Calculated properties

We ran PET-MAD-S 1.6 (machine-learned potential) on Ba7Sb3N2 [I4/mmm] (remark: without LO-TO splitting) and found that its highest zone-center phonon is 231 cm⁻¹.

We ran r2SCAN on hafnium germanate [Cmmm] (remark: without LO-TO splitting) and found that its highest zone-center phonon is 826 cm⁻¹.

When NiCo2Al3 intermetallic [I4/mmm] is calculated with PBEsol (remark: without LO-TO splitting), the highest zone-center phonon is 383 cm⁻¹.

We ran PET-OMAD-S (machine-learned potential) on NbMo5 intermetallic [P-3m1] (remark: without LO-TO splitting) and found that its highest zone-center phonon is 240 cm⁻¹.

We ran WC on Ca2SO [Pmma] (remark: without LO-TO splitting) and found that its highest zone-center phonon is 401 cm⁻¹.

When Cu4Ru2NiAl9 [P4mm] is calculated with PBEsol (remark: without LO-TO splitting), the highest zone-center phonon is 379 cm⁻¹.

When CaIr2In9 intermetallic [P6/mmm] is calculated with MACE-MPA-0 (machine-learned potential) (remark: without LO-TO splitting), the highest zone-center phonon is 213 cm⁻¹.

When O3-type sodium cobalt oxide is calculated with PET-MAD-S 1.6+D3(BJ) (machine-learned potential) (remark: without LO-TO splitting), the highest zone-center phonon is 583 cm⁻¹. Experimentally, it has a highest zone-centre phonon of 586 cm⁻¹ (powder, Raman scattering).

When PtIn3 [I4/mmm] is calculated with PET-OMat-S (machine-learned potential) (remark: without LO-TO splitting), the highest zone-center phonon is 141 cm⁻¹.

When C18Br6 [Fdd2] (pressure: 4.5 GPa) is calculated with rVV10 (remark: without LO-TO splitting), the highest zone-center phonon is 2174 cm⁻¹.

We ran PET-OMat-S (machine-learned potential) on iron gallium aluminum nitride (Fe4GaAlN2) [P-6m2] (remark: without LO-TO splitting) and found that its highest zone-center phonon is 504 cm⁻¹.

We ran PBEsol on Cs2Cd2SbBi [P4mm] (remark: without LO-TO splitting) and found that its highest zone-center phonon is 130 cm⁻¹.

When PdAg2Zn2 intermetallic [R-3m] is calculated with PET-OMat-S (machine-learned potential) (remark: without LO-TO splitting), the highest zone-center phonon is 173 cm⁻¹.

When manganese cobalt germanide (Mn5Co6Ge) [Immm] is calculated with r2SCAN (remark: without LO-TO splitting), the highest zone-center phonon is 313 cm⁻¹.

We ran MACE-MPA-0 (machine-learned potential) on Cu2BiScSe4 [I-42m] (remark: without LO-TO splitting) and found that its highest zone-center phonon is 228 cm⁻¹.

We ran MACE-MPA-0+D3(BJ) (machine-learned potential) on carbon dioxide phase III (pressure: 6 GPa) (remark: without LO-TO splitting) and found that its highest zone-center phonon is 2387 cm⁻¹. When CO2 (alpha-CO2 (cubic), Pa-3) is measured, the highest zone-centre phonon is 2344 cm⁻¹ (film, 65 K, infrared transmission spectroscopy).